Calculated properties

GGA-PBEsol predicts that a 2D form of Bi2MnTe4 has a lattice constant a of 4.251 Å, an average nearest-neighbour interatomic distance of 2.952 Å, a vertical distance between the top and bottom atoms of 10.76 Å, a shortest center-to-vertex distance in the Te coordination polyhedron of 2.872 Å and a longest Te–X distance (X = first-shell neighbor) of 3.012 Å.
PBE+D3(BJ) predicts that Al2NP (P-6m2, #187) (remark: without LO-TO splitting) has a highest optical phonon frequency at Γ of 716 cm^-1.
BLYP+D3 gives Al2InSb3 (P3m1, #156) a GH of 27.30 GPa, a Young's modulus E in the Hill approximation of 68.39 GPa, a C11 of 88.05 GPa, a C12 of 28.09 GPa and a C13 of 21.99 GPa.
GGA-PBEsol predicts that NbO6Zr2 (I4/mmm, #139) has a cell volume per atom of 10.6 A^3/atom.
PET-OMAD-S (machine-learned potential) predicts that In3I2Br (P-6m2) has a C44 of 12.38 GPa.
HSE06@PBE predicts that Ba2O6SnZr (P4/mmm, #123) has a computed energy gap of 3.96 eV. As measured, BaZr0.5Sn0.5O3 (alloy, Pm-3m) has a band gap of 4.2 eV (UV-vis diffuse reflectance at room temperature).
rev-vdW-DF2 gives ordered Sn0.5Ge0.5 (P63/mmc, #194) (remark: doubtful: it relaxed to a cell whose proportions differ from the given one's by over 8%) an E_f of 0.18 eV atom⁻¹.
GGA-PBEsol predicts that AuNi5Sn2 (Amm2, #38) (on the lattice of Cu5AuSn2) has a DOS within ~0.2 eV of EF of 0.796 states/eV per atom.
PET-OMat-S (machine-learned potential) gives a sheet of BiI3 a min. optical phonon freq. at Γ (imag. as negative) of 24.99 cm^-1.
WC gives CoNiPt2Si4 (Pm, #6) (-3% biaxial strain in the (010) plane) (remark: doubtful: the average over energy may be far from the value at the Fermi level itself, and can even change the other way) a DOS within ~0.2 eV of EF of 0.286 states/eV per atom.
r²SCAN+D3(BJ) gives Ba2GeO4 (Pnma) (at 6 GPa) a computed smallest valence-to-conduction band gap at the same k-point of 5.395 eV.
DFT-LDA gives CdO2Sn (P4mm, #99) a computed smallest valence-to-conduction band gap at the same k-point of 0.915 eV.
r²SCAN gives GaTa (P4/mmm, #123) a computed energy gap of 0.00 eV.
GGA-PBE predicts that BaSrRuO4 (I4mm) (+2% biaxial strain in the (001) plane, other dimensions held) has a DOS within ~0.2 eV of EF of 0.680 states/eV per atom, an elastic strain energy of 11.10 meV atom⁻¹ and an average of the two in-plane principal stresses (tension taken as positive) of 5.479 GPa.
GGA-PBE gives L10 FeNi (P4/mmm, #123) a net spin moment of 1.64 Bohr magnetons per atom. In experiments on Fe0.5Ni0.5 (alloy, Fm-3m), the saturation moment per atom is 1.65 μB (magnetisation).
AM05 predicts that L12 AlPt3 (-1.6% biaxial strain in the (001) plane) has a DOS within ~0.2 eV of EF of 0.671 states/eV per atom and an avg. Fermi velocity vF of 3.886 10⁵ m/s.
GGA-PBEsol predicts that zincblende AlAs (F-43m, #216) (+4.5% shear strain between [110] and [001]) has an elastic strain energy of 7.446 meV atom⁻¹ and a shear stress of 2.310 GPa.
GGA-PBE gives O9Pb3Sn2Zr (P-3m1, #164) a cell volume per atom of 14.3 A^3/atom.
PBE+D3(BJ) gives AgH2N (P42/ncm, #138) a cell volume per atom of 9.0 A^3/atom.
GGA-PBEsol predicts that GeSi2O6 (C222) (+3% uniaxial strain along [001]) has a longest O–X distance (X = first-shell neighbor) of 1.736 Å and an average lateral strain of -1.299 %.
GGA-PBE predicts that PbV2P4O14 (P-1) (on the lattice of CdV2P4O14) has a largest single-site spin moment (m_max) of 1.863 μB.
GGA-PBE gives AsCsH2O4 (P21, #4) an E_f of -1.38 eV atom⁻¹.
HSE predicts that a 2D form of BSb has a computed smallest valence-to-conduction band gap at the same k-point of 0.551 eV.
GFN1-xTB (tight binding) predicts that ordered GaP0.4As0.4Sb0.2 (Imm2, #44) has a GH of 29.67 GPa, a Young's modulus E in the Hill approximation of 76.62 GPa, a Hill-averaged Poisson ratio of 0.291, a HV (empirical estimate) of 4.481 GPa, a longitudinal wave velocity of the polycrystalline aggregate of 4.648 km s⁻¹ and a shear sound speed (polycrystalline) of 2.523 km s⁻¹.